Calculated properties

Compound; Space group; Case; Method; Remark; Result; lab value
Ca2ScTaO6; P4/mmm; -; PBEsol; -; "ρ 5.212 g cm⁻³; average nearest-neighbor distance ⟨d_NN⟩ 2.102 Å; a 3.987 Å; length of lattice vector c 8.060 Å; average of the 12 shortest interatomic distances from the Ca site 2.846 Å"; -
SnNi₂AuIn₂; #65; -; r2SCAN; -; atomic volume 18.8 Å^3/atom; -
ordered Hg₀.₄Zn₀.₆Se₀.₆Te₀.₄; #8; -; PBEsol; -; atomic volume 27.0 Å^3/atom; -
CsLaS₂; #194; -; HSE06; -; lowest zone-centre optic mode frequency (negative when imaginary) 34.68 cm-1; -
In₅GaAs₂Sb₄; #6; +1% uniaxial strain along [010], other dimensions held; HSE06; doubtful; density of states within about 0.4 eV of the Fermi energy 0.409 states/eV per atom; -
CrPt₆Sn; #123; -; r2SCAN; -; calculated electronic band gap 0.00 eV; -
TiCoNi₂; #123; -1% biaxial strain in the (001) plane; PBEsol+DMFT; -; "largest long-lived d-shell local moment in the paramagnetic state 0.281 Bohr magnetons; maximum equal-time d-shell moment 1.614 Bohr magnetons; effective mass enhancement 1.535"; -
Hf₄Ni₄BiSb₃; #11; -; rVV10; -; atomic volume 21.8 Å^3/atom; -
copper aluminum disulfide; #160; -; r2SCAN; -; calculated lowest direct band-gap energy E_dir 0.237 eV; CuAlS2 (chalcopyrite, I-42d): band gap 3.5 eV (298 K)
dolomite CaMgC2O6; R-3; +0.8% uniaxial strain along [11-20]; r2SCAN; without LO-TO splitting; maximum zone-center phonon frequency (no LO-TO splitting) 1452 cm-1; unstrained CaMgC2O6 (R-3): highest zone-centre phonon 1441 cm⁻¹ (295 K, Raman)
CoNiAgCu; Pmm2; +0.5% uniaxial strain along [001]; MACE-MPA-0 (machine-learned potential); -; "E(ε) − E(0) 0.146 meV atom⁻¹; uniaxial stress (+ tensile, − compressive) 0.708 GPa"; -
NaLiHfF₆; #149; -; HSE06; doubtful: it includes the strain energy of another functional's geometry; E_form -3.59 eV atom⁻¹; -
TaAu; #67; -; RPA@r2SCAN; -; E_form -0.08 eV atom⁻¹; -
CsNa₂TaSe₃O; #8; at 2 GPa; mTASK; -; directionally averaged hole effective mass (harmonic mean) 1.363 m_e; -
MnCoNi₁₄; #38; -; r2SCAN; -; "density of states within about 0.4 eV of the Fermi energy 1.045 states/eV per atom; near-E_F spin polarization -72.34 %; maximum atom-resolved spin moment 3.548 Bohr magnetons"; -
Ta₂Mo₄C₃; #8; -; r2SCAN; -; calculated electronic band gap 0.00 eV; -
BaHfAs₂O₈; #12; -; HSE06; -; calculated electronic band gap 6.06 eV; -
Cd₂Zn₃Ga₃; #155; -; PET-OMAD-S (machine-learned potential); -; lowest zone-centre optic mode frequency (negative when imaginary) 34.05 cm-1; -
NbRuCu; #107; -; r2SCAN+rVV10; -; "density of states within about 0.2 eV of the Fermi energy 0.637 states/eV per atom; average Fermi velocity 2.075 10⁵ m/s"; -
Ca₂MnS₃; #12; at 2 GPa; PBEsol; -; atomic volume 19.6 Å^3/atom; -
YAgAl; #62; -; PET-OMat-S (machine-learned potential); -; θ_D^el 279.3 K; -
W₂TiTe₆; #187; -; TM; -; density of states within about 0.2 eV of the Fermi energy 0.230 states/eV per atom; -
C₄H₁₅B₁₁Br₆Pb; #2; -; HSE06+D3; -; calculated lowest direct band-gap energy E_dir 4.894 eV; -
Lu₆PdIn₂; #189; -; PBEsol; -; E_form -0.43 eV atom⁻¹; -
YPd₂Ge₂; #139; -; r2SCAN; -; "spectral reflectance at 589 nm 48.10 %; index of refraction n for 589 nm light 1.858; extinction coefficient κ (λ = 589 nm) 2.480; index of refraction n for 193 nm light 1.749; extinction coefficient κ (λ = 193 nm) 1.865"; -
SnCl₂F; #139; -; r2SCAN; doubtful; directionally averaged hole effective mass (harmonic mean) 0.536 m_e; -
NbMn₈Ru₃; #156; -; SevenNet-0 (machine-learned potential); -; bulk modulus K 229 GPa; -
InSnCrF6; P3; -; HSE06; -; average electron effective mass 1.12 m_e; -
Ta₂Mo₈AlNi; #2; -; r2SCAN; -; atomic volume 15.6 Å^3/atom; -
Mn2CrIr2CuGa2; P-4m2; -; r2SCAN; doubtful: it includes the strain energy of another functional's geometry; E_form -0.26 eV atom⁻¹; -
Fe₃Mo; #223; on the lattice of CrFe3; PBEsol; -; "elastic constant C44 66.85 GPa; maximum atom-resolved spin moment 1.855 Bohr magnetons; ν_VRH 0.354; longitudinal sound speed in the polycrystalline material 6.969 km s⁻¹; v_t (polycrystal) 3.308 km s⁻¹; θ_D^el 497.4 K"; -
ordered Ba₀.₅Sr₀.₅NiSn; #8; -; PBEsol; -; atomic volume 25.0 Å^3/atom; -